DFT results

rhombohedral BaO3Ti (R3m, No. 160), Cr-on-Ti substitution, doped with 11.1% chromium
functional: HSE
remark: doubtful: the cell's symmetry or starting geometry may have kept it from a lower structure
calculated widest gap near the Fermi level: 2.258 eV
calculated gap between filled and empty levels: 2.258 eV
observed: undoped BaO3Ti (tetragonal, P4mm): band gap = 3.3 eV

Ca2KRbSb2 (P4mm, No. 99), neutral missing Rb atom, 24-atom supercell
functional: HSE
calculated widest gap near the Fermi level: 1.726 eV
calculated gap between filled and empty levels: 0.073 eV
net spin moment of the cell: 1 μB
largest spin moment on one atom: 0.357 μB

CdZn4SeTe4 (Cm), Ag substituting for Cd, 1 in 5
functional: r²SCAN
calculated widest gap near the Fermi level: 1.551 eV
calculated gap between filled and empty levels: 0.000 eV

Ag2Ga2Se3Po (C2), As substituting for Se (site 1 of 2), 1 in 12
functional: DD-RSH-CAM
remark: doubtful
calculated widest gap near the Fermi level: 0.454 eV
net spin moment of the cell: 1 μB

Al2GaN3 (P4/nmm, No. 129), neutral Al antisite on the Ga site, 48-atom supercell
functional: HSE
calculated widest gap near the Fermi level: 3.857 eV
calculated gap between filled and empty levels: 3.857 eV
observed: Al2GaN3 (alloy, P63mc): band gap = 4.87 eV (film, optical transmittance and reflectance)

Hf2S4Se2Ti, neutral Se antisite on the S site (next to 2 Hf and 1 Ti) in a sheet, 27-atom supercell
functional: optPBE-vdW
calculated widest gap near the Fermi level: 0.327 eV
calculated gap between filled and empty levels: 0.327 eV

AgCsS3Te (P2_1/c, No. 14), Mg-on-Ag substitution, 1-in-4 replacement
functional: DD-RSH-CAM
remark: doubtful
calculated widest gap near the Fermi level: 1.893 eV
net spin moment of the cell: 1 μB
observed: undoped AgCsS3Te (β-KAgTeS3 type): band gap = 2.4 eV

O11Sr4Zr4 (P1, No. 1), neutral missing Sr atom (site 1 of 4), 38-atom supercell
functional: GGA-PBEsol
calculated widest gap near the Fermi level: 1.678 eV
calculated gap between filled and empty levels: 0.300 eV

Ba3O6W (C2/m, No. 12), Se-on-O substitution (3-fold site), 1-in-24 replacement
functional: HSE
calculated widest gap near the Fermi level: 3.543 eV
calculated gap between filled and empty levels: 3.543 eV

cubic Y2O3 (Ia-3), Se substituting for O, 1 in 24
functional: HISS
remark: doubtful: the cell isn't fully relaxed
calculated widest gap near the Fermi level: 4.935 eV
calculated gap between filled and empty levels: 4.935 eV
observed: undoped Y2O3 (Ia-3): band gap = 5.6 eV (approximate value)

Ge9Si (I-4), neutral H interstitial, 40-atom cell
functional: DFT-LDA
calculated widest gap near the Fermi level: 0.253 eV
calculated gap between filled and empty levels: 0.000 eV

La3CuGeS7 (P63), Bi substituting for S (site 2 of 3), 1 in 14
functional: PBEsol+U
calculated widest gap near the Fermi level: 0.965 eV
calculated gap between filled and empty levels: 0.000 eV
observed: undoped La3CuGeS7 (hexagonal, P63): band gap = 2.57 eV (approximate)

SrCuInS3 (Cmcm), I substituting for S (5-fold site), 1 in 18
functional: DFT-LDA
calculated widest gap near the Fermi level: 0.283 eV
calculated gap between filled and empty levels: 0.000 eV

AgAlSe4Zn2 (I-42m, No. 121), Br-on-Se substitution, 1-in-16 replacement
functional: SG4
calculated widest gap near the Fermi level: 1.016 eV
calculated gap between filled and empty levels: 0.000 eV

MgMo3S4 (P-1, No. 2)
functional: HSE
calculated widest gap near the Fermi level: 1.909 eV
calculated gap between filled and empty levels: 1.909 eV

Se3SiTl2 (P-1, No. 2), neutral missing Se atom (site 2 of 3), 36-atom supercell
functional: HSE
calculated widest gap near the Fermi level: 2.130 eV
calculated gap between filled and empty levels: 2.130 eV
observed: undoped Se3SiTl2 (phase not stated): band gap = 2.1 eV

As3Ga8P3Sb2 (Amm2, No. 38), Si-on-Ga substitution (next to 4 P), 1-in-16 replacement
functional: HSE
calculated widest gap near the Fermi level: 0.655 eV
calculated gap between filled and empty levels: 0.000 eV

ordered In0.625Ga0.375P (R3m, No. 160)
functional: CAM-B3LYP
remark: doubtful: differences from other cells or methods may come from unequal k-meshes, smearings or other settings
calculated widest gap near the Fermi level: 4.029 eV
calculated gap between filled and empty levels: 4.029 eV

TiSiC2 (P63mc)
functional: DFT-LDA
calculated widest gap near the Fermi level: 1.100 eV
calculated gap between filled and empty levels: 1.100 eV

O9Te4 (R-3, No. 148)
functional: r²SCAN
calculated widest gap near the Fermi level: 2.811 eV
calculated gap between filled and empty levels: 2.811 eV

GeS4Se4Sn3, neutral S antisite on the Se site (site 3 of 4) in a sheet, 36-atom supercell
functional: rev-vdW-DF2
calculated widest gap near the Fermi level: 0.579 eV
calculated gap between filled and empty levels: 0.579 eV

Ga2GeO8Sc2 (C2/m, No. 12), neutral Sc antisite on the Ga site, 26-atom supercell
functional: GW (G0W0@HSE06)
calculated widest gap near the Fermi level: 5.873 eV
calculated gap between filled and empty levels: 5.873 eV

O6RuSrTe (P312, No. 149)
functional: PBE0
calculated widest gap near the Fermi level: 2.696 eV
calculated gap between filled and empty levels: 2.696 eV
largest spin moment on one atom: 1.341 μB

AsBrHg3S4 (P6_3mc, No. 186), Bi-on-Hg substitution, 1-in-12 replacement
functional: PBEsol+D3(BJ)
calculated widest gap near the Fermi level: 1.143 eV
calculated gap between filled and empty levels: 0.000 eV
observed: AsBrHg3S4 (P63mc): optical gap = 2.43 eV (taken as an indirect gap, at room temperature, from a Tauc plot of absorption, on a single crystal)

InSiTe3 (P-31m, No. 162), Be-on-Te substitution, 1-in-18 replacement
functional: HSE06+D3(BJ)
calculated widest gap near the Fermi level: 0.494 eV
calculated gap between filled and empty levels: 0.494 eV

BeTe (F-43m), Ge substituting for Te, 1 in 27
functional: r²SCAN
calculated widest gap near the Fermi level: 1.653 eV
calculated gap between filled and empty levels: 0.000 eV
observed: undoped BeTe (F-43m): band gap = 2.8 eV

Cd3Pb4Se8Sn (Pm, No. 6)
functional: r²SCAN
calculated widest gap near the Fermi level: 0.458 eV
calculated gap between filled and empty levels: 0.458 eV

Cu3S3SeV (R3m, No. 160), Sb-on-S substitution, 1-in-12 replacement
functional: HLE16
calculated widest gap near the Fermi level: 0.526 eV
calculated gap between filled and empty levels: 0.000 eV

orthorhombic BaSi2, Ru-on-Si substitution (site 2 of 3), 1-in-16 replacement
functional: HSEsol
calculated widest gap near the Fermi level: 0.290 eV
calculated gap between filled and empty levels: 0.290 eV
observed: undoped BaSi2 (orthorhombic, BaSi2 type, Pnma): band gap = 1.3 eV (300 K, indirect; one of two listed values)

Mg3Ga2O6 (R3m), neutral Mg vacancy (site 1 of 3), 33-atom cell
functional: HSE
calculated widest gap near the Fermi level: 2.087 eV
calculated gap between filled and empty levels: 0.000 eV
net spin moment of the cell: 2 μB
largest spin moment on one atom: 0.736 μB

AgAlSnTe4 (I-4, No. 82), neutral Ag antisite on the Al site, 35-atom supercell
functional: GGA-PBEsol
calculated widest gap near the Fermi level: 0.262 eV
calculated gap between filled and empty levels: 0.000 eV

MgV2HfO6 (R3)
functional: HSE
remark: doubtful
calculated widest gap near the Fermi level: 2.313 eV